Q: What does r2SCAN+rVV10 give for RbAlMo2O8 (P-3m1)?
A: The heat of formation is -2.5 eV atom⁻¹.

Q: What does r2SCAN, against HSE06's band edges give for As substituting for S (As_S) in Sc2S3 (Fddd)?
A: The photon energy ħω_max at the maximum of the defect emission band is 0.71 eV and the defect capture barrier E_b (classical) is 0.36 eV.

Task: estimate the the study of doping limits (r2SCAN, against HSE06's band edges) result for ErWB4 (Pbam).
Answer: n-type dopability limit below the conduction-band minimum (CBM) -0.97 eV and lowest Fermi level attainable by p-type doping, referenced to the VBM -1.21 eV

Q: What does RPBE give for the DyFe2Al2B (001) surface (P4/mmm)?
A: The energy of carbon adsorption with the revised Perdew–Burke–Ernzerhof (RPBE) functional is 1.85 eV.

Task: estimate the r2SCAN+rVV10 result for the (111) surface of TmSb15Br48 (Cm).
Answer: surface energy 0.2 J m-2

Q: What does r²SCAN give for the KSnTe2 (101) surface (I4/mcm) (remark: perhaps lowered by a distortion)?
A: The surface energy is 0.2 J m-2.

Task: estimate the r2SCAN+rVV10 result for a neutral vacant Te site (Vac_Te) in Cu3SbTe4 (I-42m).
Answer: change in total supercell magnetisation on introducing a vacancy 0.00 μ_B

Task: estimate the r2SCAN+U result for Cu16CoIn7O32 (P1).
Answer: atomic volume 10 Å³ per atom

Q: What does r²SCAN give for the BaGa12O19 (0001) surface (P6_3mc) (remark: may be polar)?
A: The surface energy is 1.2 J m-2.

Q: What does the study of adsorption in HSE06+D4 (starting from r2SCAN's structures) give for the (0001) surface of Hf2TiN (P63/mmc)?
A: The ΔE_ads of O (HSE06-D4) is -4.336 eV.

Task: estimate the r²SCAN result for the NdZn3V4O12 (110) surface (Im-3).
Answer: surface energy 1.3 J m-2

Task: estimate the r²SCAN result for MgCu8 (I4/mmm).
Answer: magnetic moment per atom 0.0 μB/atom

Q: What does r2SCAN+rVV10 give for the (0001) surface of PdTa3S6 (P6322)?
A: The work function is 5.0 eV.

Task: estimate the r²SCAN result for Ba3Er2O5I2 (I4/mmm).
Answer: ρ_calc 6.43 g/cc and energy relative to the most stable decomposition products 26 meV atom⁻¹

Task: estimate the r²SCAN result for CaCu5-type LaCu5.
Answer: rms electron velocity at the Fermi level 4.96 10⁵ m/s, plasma frequency along the a axis 4.15 eV, b-axis plasma frequency 4.15 eV and ω_p,c 6.58 eV

Task: estimate the r2SCAN+rVV10 result for the Cu2Ga2SeS3 (30-1) surface (C2).
Answer: surface energy 0.7 J m-2

Task: estimate the HSE result for Sr24GaIr7O48 (P-1).
Answer: calculated energy band gap 0.0 eV

Task: estimate the r²SCAN result for Mn5Fe (P4/mmm).
Answer: ρ_calc 6.59 g/cc, energy relative to the most stable decomposition products 37 meV atom⁻¹, atomisation energy per atom 3.43 eV atom⁻¹ and density of states at the Fermi level 0.75 per eV per atom

Task: estimate the DD-r2SCANH with spin-orbit coupling result for Ca2ZnSi2O7 (P-42_1m).
Answer: calculated energy band gap 7.9 eV

Q: What does r2SCAN+rVV10 give for Ti3Se3S (Cm)?
A: The ρ_calc is 5.16 g/cc, the energy relative to the most stable decomposition products is 49 meV atom⁻¹, the atomisation energy per atom is 5.13 eV atom⁻¹ and the density of states at the Fermi level is 0.44 per eV per atom.

Q: What does LDA give for a neutral Pd vacancy in B2 PdBe (Pm-3m)?
A: The change in total supercell magnetisation on introducing a vacancy is 0.00 μ_B.

Q: What does r²SCAN give for TiNb2B4 (Immm)?
A: The G is 226 GPa and the elastic modulus (E) is 529 GPa.

Task: estimate the r²SCAN result for Ca5Bi3O (P6_3/mcm).
Answer: heat of formation -1.4 eV atom⁻¹

Q: What does r²SCAN give for La3Cu4Sn4 (Immm)?
A: The G is 46 GPa and the elastic modulus (E) is 116 GPa.

As measured, BaNb2O6 (P21/c) has a volume of 13.86 Å³/atom (diffraction).
Q: What does r2SCANh give for BaNb2O6 (Pmma)?
A: The atomic volume is 14 Å³ per atom.

Task: estimate the r2SCAN, averaged at 300 K, over all directions result for SrTm2S4 (Pnma).
Answer: average hole effective mass 0.94 m0

Task: estimate the r²SCAN result for the Ti2NbZn (100) surface (I4/mmm).
Answer: surface energy 2.0 J m-2

Task: estimate the r²SCAN result for the SrMn7O12 (110) surface (Im-3).
Answer: surface energy 1.2 J m-2

Task: estimate the derived from HSE06, and from the study of doping limits (r2SCAN, against HSE06's band edges) result for kesterite-type Cu2ZnSiTe4.
Answer: doping-limit window width 0.53 eV

Q: What does r2SCAN+D4 give for ordered ZrSe1.5S1.5 (Pm)?
A: The bulk modulus B_0 is 34 GPa.

Q: What does r2SCAN+rVV10 give for the (110) surface of PtICl (P-1)?
A: The surface energy is 0.2 J m-2.

Task: estimate the r²SCAN result for SrLu7Nb8C16 (P-1).
Answer: calculated energy band gap 0.0 eV